In the lab, InS (Pnnm) shows a band gap of 2.11 eV (orthorhombic, single crystal, 10 K, optical absorption).
Task: estimate the HSE06 result for orthorhombic InS [Pnnm, #58].
Answer: calculated E_gap 2.23 eV

Q: What does r²SCAN give for orthorhombic Ti2RuMoN2 [Imm2, #44]?
A: The DOS within ~0.2 eV of E_F is 0.352 states/eV per atom, the directionally averaged bare plasma frequency is 3.290 eV and the direction-averaged ρλ is 17.77 10⁻¹⁶ Ω m².

Task: estimate the HSE06 result for AgCuAl2 [I4/mmm] (remark: doubtful: it includes the strain energy of another functional's geometry).
Answer: ΔH_f -0.03 eV/atom

Q: What does r²SCAN give for orthorhombic LaPtPdAu [Pmmm, #47]?
A: The calculated density is 13.56 g/cc, the average nearest-neighbour interatomic distance is 2.976 Å, the cell length a is 4.061 Å, the b-axis lattice constant is 4.351 Å, the length of lattice vector c is 4.418 Å and the avg. NN distance at the Pt site (12 neighbors) is 3.026 Å.

Task: estimate the r²SCAN result for LaGaTe2 [Pmc21].
Answer: mean atomic volume 29.8 Å^3/atom

Q: What does HSE06 give for hexagonal LaSiAl [P6_3/mmc, #194]?
A: The mean atomic volume is 22.8 Å^3/atom.

Q: What does PBEsol+DMFT give for WTiSi [Pmmn]?
A: The max. long-lived d moment (PM state) is 0.108 μB, the maximum equal-time d-shell moment is 1.631 μB and the QP mass enhancement is 1.107.

Q: What does r²SCAN give for cubic ScCo4Zn [F-43m, #216] (+4.5% uniaxial strain along [111])?
A: The DOS within ~0.2 eV of E_F is 0.875 states/eV per atom, the spin polarisation in the vicinity of the Fermi level is -48.88 %, the maximum local spin moment is 1.775 μB, the elastic strain energy is 10.77 meV atom⁻¹ and the applied uniaxial stress (σ > 0 for tension) is 6.302 GPa.